First-principles data

hcp Tb (P63/mmc); hybrid DFT (HSE06); a: 3.652 angstrom; c-axis lattice parameter: 5.833 angstrom; vs observed: a = 3.6, c = 5.67 Å (hcp (A3))
CsDyZnTe3 (Cmcm); RPBE; a: 4.518 angstrom; b: 17.937 angstrom; c-axis lattice parameter: 11.933 angstrom; vs observed: a = 4.384, b = 16.709, c = 11.619 Å (153 K, diffraction, on the paper's own axes)
D022 TaAl3; DFT (PBEsol); a: 3.830 angstrom; c-axis lattice parameter: 8.501 angstrom; vs observed: a = 5.433 Å (D0_22, enlarged cell, a is sqrt2 times conventional)
CsCuS6 (P-1); hybrid DFT (HSE06); a: 7.538 angstrom; b: 11.224 angstrom; c-axis lattice parameter: 11.346 angstrom; interaxial angle alpha: 75.32 degrees; ∠(a, c): 84.04 degrees; unit cell angle ∠(a, b): 77.87 degrees
skutterudite LaOs4Sb12; r2SCANh; a: 9.335 angstrom; vs observed: a = 9.303 Å (filled skutterudite)
Cs2AgVS4 (Fddd); MS2; a: 5.804 angstrom; b: 14.186 angstrom; c-axis lattice parameter: 24.534 angstrom; vs observed: a = 5.846, b = 13.943, c = 24.241 Å (diffraction, on the paper's own axes)
R-phase BiFeO3; DFT (PBEsol); a: 5.544 angstrom; c-axis lattice parameter: 13.649 angstrom; vs observed: a = 5.574, c = 13.856 Å (rhombohedral perovskite, powder, calcined at 840 C, multiphase sample, XRD Rietveld)
KI (Fm-3m); PBE+D3; a: 7.005 angstrom; vs observed: a = 7.07 Å (rock-salt, 298 K)
pseudo-hollandite TlCr5Se8; r2SCAN+rVV10; a: 18.800 angstrom; b: 3.647 angstrom; c-axis lattice parameter: 8.996 angstrom; ∠(a, c): 104.94 degrees; vs observed: a = 18.699, b = 3.594, c = 8.942 Å (diffraction, on the paper's own axes)
cubic BP; DFT (PBEsol); a: 4.520 angstrom; vs observed: a = 4.538 Å (zincblende, 298 K)
antifluorite Li2S (Fm-3m); r2SCAN0; a: 5.671 angstrom; vs observed: a = 5.708 Å (antifluorite)
HoPt2 (Fd-3m); r2SCAN+D3; a: 7.578 angstrom; vs observed: a = 7.586 Å (diffraction)
alpha-CdSO4; rev-vdW-DF2; a: 6.579 angstrom; b: 4.728 angstrom; c-axis lattice parameter: 4.762 angstrom; vs observed: a = 6.558, b = 4.698, c = 4.719 Å (diffraction, on the paper's own axes)
Eu3In2P4 (Pnnm); r2SCAN+D3; a: 6.547 angstrom; b: 15.924 angstrom; c-axis lattice parameter: 4.265 angstrom; vs observed: a = 6.699, b = 16.097, c = 4.271 Å (90 K, diffraction, on the paper's own axes)
Cu3Au-type Pd3Sn; HSEsol; a: 3.955 angstrom; vs observed: a = 3.978 Å (ordered Cu3Au type)
W5B21 (P6_3/m); HSE06+D3; a: 8.878 angstrom; c-axis lattice parameter: 6.269 angstrom